formula, symmetry, case, functional, remark, result, observed
In₂GaAl₃Sb₆, "P31m, #157", -, WC, -, theoretical smallest direct gap 0.404 eV, -
As₂S₂Te, "R3m, #160", -, r2SCAN+rVV10, -, lowest optical phonon at the zone centre (negative if imaginary) -59.53 cm⁻¹, -
Mg3La, Pm-3m, -, rMS-RPBEl, -, theoretical band gap 0.00 eV, "Mg3La (Fm-3m): band gap = 0 eV (a metal, no gap)"
lead metaantimonate, "C2/m, #12", on the lattice of PbV2O6, HSEsol, -, theoretical band gap 1.86 eV, "PbSb2O6 (P-31m): optical gap = 3.54 eV (taking the edge as indirect, at an unstated temperature, by diffuse reflectance, on a powder)"
ScInO₃, "Pnma, #62", -, r²SCAN, -, formation energy -2.72 eV per atom, -
BaScGaTe₄, "P-42m, #111", -, r²SCAN, -, formation energy -1.23 eV per atom, -
Cs₂P₂SO₅, "Imm2, #44", +1% biaxial strain in the (001) plane, WC, -, theoretical band gap 4.16 eV, -
Na₂GeBrCl₃, "Amm2, #38", -, r²SCAN, -, mean electron effective mass 0.62 electron masses, -
ordered Li₂SnSe₁.₅S₀.₅Te, "P1, #1", -, MACE-MPA-0+D3(BJ) (machine-learned potential), -, formation energy -0.78 eV per atom, -
Ca₂Ga₄SO₇, "R3m, #160", -, HSE06, -, theoretical smallest direct gap 3.406 eV, -
Ga₂STe₂, "Imm2, #44", at 4 GPa, r²SCAN, -, static dielectric constant 11.8, -
LiClF, "I4/mmm, #139", -, RPA@r2SCAN, -, formation energy -1.93 eV per atom, -
Ru₅Ge, "P2/m, #10", +2% uniaxial strain along [010], HSE06, without LO-TO splitting, highest zone-center phonon frequency 271 cm⁻¹, -
MoGeO2, C2/m, -, PBEsol, doubtful: it relaxed to a cell whose proportions differ from the given one's by over 8%, density of states within about 0.2 eV of the Fermi level 0.336 states/eV per atom; mean Fermi velocity 6.188 10⁵ m/s; shear modulus (Hill average) 82.99 GPa; Young's modulus (Hill average) 212.2 GPa; elastic constant C11 308.1 GPa; elastic constant C12 113.0 GPa, -
HfSeH₂, "I4mm, #107", -, r²SCAN, -, lattice constant a 3.435 Å; lattice constant c 8.649 Å; density 8.447 g/cm³; mean distance to the nearest neighbour 2.102 Å, -
Ag₂CuSn, "Amm2, #38", -, SG4, -, density of states within about 0.2 eV of the Fermi level 0.272 states/eV per atom, -
CaPtAl, "P4/nmm, #129", -, AM05, -, density of states within about 0.2 eV of the Fermi level 0.511 states/eV per atom, -
Ag₂InSnSb₂, "R3m, #160", -0.75% uniaxial strain along [0001], PET-OMat-S (machine-learned potential), -, "energy relative to the unstrained cell 0.133 meV/atom; uniaxial stress, positive in tension -0.195 GPa", -
Pt₂Al₃, "P-3m1, #164", -, PET-OMAD-S (machine-learned potential), -, bulk modulus 152 GPa, -
GaAsTe2, R-3m, -, LDA, -, reflectance at 589 nm 83.82 %; refractive index at 589 nm 1.989; extinction coefficient at 589 nm 6.344; refractive index at 193 nm 1.815; extinction coefficient at 193 nm 1.750, -
Mg₃Cd₃Se₂Te₄, "P3m1, #156", -, r²SCAN, -, lattice constant a 4.492 Å; lattice constant c 21.96 Å; density 4.665 g/cm³; mean distance to the nearest neighbour 2.716 Å; shortest distance from Te to its first shell of neighbours 2.774 Å; longest distance from Te to its first shell of neighbours 2.838 Å, -
Sc2SeS, R-3m, -, PBEsol, -, volume 18.3 Å³ per atom, -
ordered AgGaS₁.₅Te₀.₅, "P3m1, #156", at 1 GPa, r2SCAN+D3(BJ), -, density of states within about 0.2 eV of the Fermi level 0.269 states/eV per atom, -
K₂NaNbO₄, "I-4, #82", -, MGGAC, doubtful, hole mass (harmonic mean over directions) 4.729 m_e, -